Computed values

crystal	symmetry	system	observed	method	remark	result
gallium vanadate (GaVO4)	Cmcm	constrained to the AlVO4 lattice	-	DFT-PBEsol	-	theoretical minimum vertical band gap 3.169 eV
Ca2ScBiO6	R-3	-	-	HSEsol	-	theoretical minimum vertical band gap 4.167 eV
Mo3S4Se2	Cm	(001) in-plane biaxial strain of +3%	-	M05-2X	-	theoretical minimum vertical band gap 4.108 eV
ZnAlGaSe2Te2	C2	-	-	hybrid DFT (HSE06)	-	theoretical minimum vertical band gap 2.215 eV; reciprocal of the direction-averaged inverse hole effective mass 0.278 m_0
ScSiSe3	R-3	+4.5% biaxial strain in the (0001) plane, other dimensions held	-	rev-vdW-DF2	-	theoretical minimum vertical band gap 1.401 eV
Cd5Hg3Se6Te2	R3m	-0.75% strain applied along the [1-100] axis	-	HISS	-	theoretical minimum vertical band gap 0.504 eV; strain energy Es 0.294 meV/atom; tension-positive uniaxial stress -0.396 GPa
NaF5	I41/amd	at 10 GPa	-	WC	-	theoretical minimum vertical band gap 1.027 eV
KLiZnO2	C2/m	+3.6% strain applied along the [001] axis	-	DFT-PBEsol	-	theoretical minimum vertical band gap 2.246 eV
SrBi2O6	P-31m	-	-	DD-r²SCANH	-	theoretical minimum vertical band gap 3.617 eV; optical transition energy (median) 9.573 eV
Mn4Si7	P-4c2	-	Mn4Si7 (P-4c2): smallest direct gap = 0.9 eV (film, optical absorption)	HISS	-	theoretical minimum vertical band gap 1.535 eV
PbHg2STe2	Imm2	constrained to the PbCd2STe2 lattice	-	GW (G0W0@r²SCAN)	-	theoretical minimum vertical band gap 1.262 eV
Sc2O2Se	P-3m1	-	-	HSEsol	-	theoretical minimum vertical band gap 2.823 eV; reciprocal of the direction-averaged inverse hole effective mass 0.448 m_0
C10H18Br2N4S2Sn	P-1	+2.4% [010] uniaxial strain, lateral dimensions fixed	-	vdW-DF2	doubtful: the cells may differ in a second way, such as a distortion that only some of them made, so their differences needn't come from the stated change	theoretical minimum vertical band gap 3.405 eV
Cs2Sr2PAs	P4mm	(001) in-plane biaxial strain of -2.25%	-	hybrid DFT (HSE06)	-	theoretical minimum vertical band gap 1.969 eV; strain energy Es 5.025 meV/atom; mean in-plane normal stress in the tension-positive convention -0.832 GPa
Ga5P2AsSb2	I-4m2	(001) in-plane biaxial strain of -1%	-	hybrid DFT (HSE06)	-	theoretical minimum vertical band gap 1.067 eV
C10H10Br2N2	P-1	pressure: 3 GPa	-	EV93	-	theoretical minimum vertical band gap 0.880 eV
SrMgSi	Pnma	-	-	revM11	doubtful	theoretical minimum vertical band gap 4.297 eV
TiAs2O6F2	P-3m1	-	-	HSE06+D3	-	theoretical minimum vertical band gap 4.285 eV; reciprocal of the direction-averaged inverse hole effective mass 2.026 m_0
Cd2Mg8Se3STe6	Pm	-	-	DFT-PBEsol	-	theoretical minimum vertical band gap 1.103 eV
W3MoS8	Imm2	(010) in-plane biaxial strain of -1%	Mo0.25W0.75S2 (alloy, P63/mmc): optical gap = 1.9 eV (1 layer, reflectance contrast at room temperature)	r²SCAN+D3(BJ)	-	theoretical minimum vertical band gap 1.688 eV
zinc chloride (ZnCl2)	-	atomically thin sheet, -0.75% in-plane biaxial strain	-	HSEsol	-	theoretical minimum vertical band gap 6.235 eV
In2Al3AsP4	R3m	+1.6% biaxial strain in the (0001) plane, other dimensions held	-	hybrid DFT (HSE06)	-	theoretical minimum vertical band gap 1.779 eV; reciprocal of the direction-averaged inverse hole effective mass 0.283 m_0; strain energy Es 6.728 meV/atom; mean in-plane normal stress in the tension-positive convention 2.836 GPa
Pb4SnSe2Te3	R-3m	(0001) biaxial strain, ε∥ = +2.25%, ε⊥ = 0	-	GW (G0W0@r²SCAN)	-	theoretical minimum vertical band gap 0.787 eV
alpha-carbon tetrafluoride	C2/c	pressure: 0.5 GPa	-	HSE06+D3	-	theoretical minimum vertical band gap 12.04 eV
C4MnNS5	C2/c	pressure: 1 GPa	-	HSE12s	-	theoretical minimum vertical band gap 1.857 eV
Pb2TiO4	I4/mmm	pressure: 9 GPa	-	DFT (LDA)	-	theoretical minimum vertical band gap 1.345 eV
SrBi2O4	C2/m	(100) in-plane biaxial strain of -3%	-	BLYP+D3	-	theoretical minimum vertical band gap 2.988 eV
BaWN3	C2/m	-	-	hybrid DFT (HSE06)	-	theoretical minimum vertical band gap 2.076 eV
CaAgSb	Pnma	-	-	hybrid DFT (HSE06)	-	theoretical minimum vertical band gap 0.888 eV; optical transition energy (median) 3.382 eV
Bi3SbSe3	P2_1/m	-	-	DFT (r2SCAN)	-	theoretical minimum vertical band gap 0.660 eV
Ga2SiGeO6	P31m	at 9 GPa	-	DSH	-	theoretical minimum vertical band gap 6.777 eV
Cs2SrCdSb2	P-4m2	-	-	AK13	-	theoretical minimum vertical band gap 1.693 eV